{"formula": "hexagonal Ni3Au2Bi", "sg": "P-6m2, #187", "xc": "HSE06", "bulk modulus [GPa]": 127}
{"formula": "triclinic Sc2Si4O11", "sg": "P-1, #2", "case": "in the unit cell of Al2Si4O11", "xc": "rVV10", "lowest optical phonon at the zone centre (negative if imaginary) [cm⁻¹]": -177.5}
{"formula": "trigonal KLiZnO2", "sg": "P3m1, #156", "xc": "r²SCAN", "hole mass (harmonic mean over directions) [m_e]": 1.308}
{"formula": "orthorhombic ZrWCoSi2", "sg": "F222, #22", "xc": "mBEEF", "net moment [μB per atom]": 0.42}
{"formula": "tetragonal CdSe (cadmium selenide)", "sg": "P4_2/mnm, #136", "xc": "PBE0", "calculated band gap [eV]": 2.32, "expt.": "CdSe (phase not stated): band gap 1.74 eV (direct, approximate)"}
{"formula": "Ti2WAl", "sg": "Fm-3m", "xc": "EAM (force field)", "volume [Å³ per atom]": 17.6}
{"formula": "orthorhombic CdPbSTe", "sg": "Pmm2, #25", "xc": "PBEsol", "energy of formation [eV per atom]": -0.37}
{"formula": "ilmenite-type zinc metastannate", "case": "under biaxial strain of -3% in the (0001) plane", "xc": "r²SCAN", "calculated band gap [eV]": 2.43, "expt.": "unstrained ZnSnO3 (R-3): optical gap 3.7 eV (at an unstated temperature, by optical absorption)"}